| Formula | Space group | System | Method | Remark | Bulk modulus K [GPa] | experimental value |
|---|---|---|---|---|---|---|
| tetragonal AgNaSe | P4/nmm, no. 129 | - | PET-OMat-S (machine-learned potential) | - | 35 | - |
| rhombohedral C$_{7}$Si$_{6}$Sn | R3m, no. 160 | - | PET-MAD-S 1.6+D3(BJ) (machine-learned potential) | - | 198 | - |
| rhombohedral AlAs$_{2}$In$_{4}$P$_{3}$ | R3m, no. 160 | - | PET-OMat-S (machine-learned potential) | - | 57 | - |
| hexagonal CdTe | P6$_{3}$/mmc, no. 194 | - | DFT (LDA) | - | 64 | CdTe (F-43m): bulk modulus 42.4 GPa |
| rock-salt VN | Fm-3m | - | GFN1-xTB (tight binding) | doubtful: the cell's symmetry or starting geometry may have kept it from a lower structure | 160 | VN (Fm-3m): bulk modulus 268 GPa (single crystal, film, Voigt-Reuss-Hill average of measured single-crystal elastic constants) |
| rhombohedral AlCdInO$_{4}$ | R3m, no. 160 | - | MACE-MPA-0 (machine-learned potential) | - | 144 | - |
| VMn2Tl | Fm-3m | on the lattice of VMn2Al | DFT (r2SCAN) | doubtful | 182 | - |
| orthorhombic CoF$_{8}$Mg$_{3}$ | Cmmm, no. 65 | - | MACE-MPA-0 (machine-learned potential) | - | 90 | - |
| orthorhombic NbP$_{2}$Ta | Imm2, no. 44 | - | PET-OMat-S (machine-learned potential) | - | 196 | - |
| rhombohedral AuRhSn$_{2}$Zr$_{2}$ | R3m, no. 160 | - | MACE-MPA-0 (machine-learned potential) | - | 117 | - |
| zinc-blende GaAs | F-43m | - | GFN1-xTB (tight binding) | - | 56 | bulk modulus 75.5 GPa (300 K, adiabatic) |
| rhombohedral AuGaSTe | R3m, no. 160 | - | PET-OMAD-S (machine-learned potential) | - | 54 | - |
| face-centered cubic Au | - | - | EAM (force field) | - | 167 | bulk modulus 167 GPa |
| ZrMoN2 | P-3m1 | - | SevenNet-l3i5 (machine-learned potential) | - | 331 | - |
| HfSSe | P3m1 | - | PBE+D3(BJ) | - | 38 | - |
| rhombohedral InS$_{3}$Sc$_{3}$Se$_{3}$ | R3m, no. 160 | - | PET-OMAD-S+D3(BJ) (machine-learned potential) | - | 48 | - |